Computed values

compound, symmetry, system, functional, remark, calculated band gap Eg [eV], lab value
TlGaSSe, P3m1, -, optB86b-vdW, doubtful: the gap is so narrow that the bands may be crossed or inverted, 0.04, -
CuAu-ordered Ga2PAs, P-4m2, -0.8% biaxial strain in the (001) plane, HSE06@PBE, -, 1.64, "unstrained GaP0.5As0.5 (alloy, F-43m): band gap 2.05 eV"
tetragonal CdZn₃O₄, No. 121, -, PBE, -, 0.29, "CdZn3O4 (alloy, P63mc): band gap 2.46 eV (film, near-band-edge luminescence)"
GeSSe, -, nanosheet, PBE, doubtful: the gap is so narrow that the bands may be crossed or inverted, 0.12, -
cubic Mg₃ZnO₄, No. 221, -, LAK, -, 3.31, -
Mo3CrN4, C2/m, +1.5% uniaxial strain along [0001], HSE06, -, 0.00, -
SnGeRhVS₆, -, nanosheet, optB86b-vdW, -, 0.43, -
rhombohedral Zn₂InAl₃O₈, No. 166, applied [11̄00]–[0001] shear of +3.6%, r2SCANh, -, 4.29, -
cubic RePdAgIn, No. 216, at the lattice parameters of MnPdAgIn, PBE, -, 0.00, -
hexagonal FeBNP, No. 187, -, SCAN, not the ground state, 0.00, -
NaCl-type sodium iodide, -, "under uniaxial strain of -4.5% in the [111] direction, other dimensions fixed", GW (G₀W₀@LDA), -, 5.58, unstrained NaI (Fm-3m): band gap 5.89 eV
monoclinic Sn₃SiGe₄, No. 8, (001) plane strained biaxially by +1%, PBE0, "doubtful: the k-mesh, or the interpolation on it, may be too coarse", 0.51, -
LiIrF6, R-3, -, RPBE, -, 0.00, -
hexagonal MoSeTe, No. 187, applied [112̄0]–[0001] shear of +4.5%, HSE06@PBE, -, 0.80, -
tetragonal Ba₂SrTi₃O₉, No. 123, +1% uniaxial deformation along [001], PBEsol, -, 1.67, -
orthorhombic Ni₂AuSn, No. 63, -, PBE, -, 0.00, -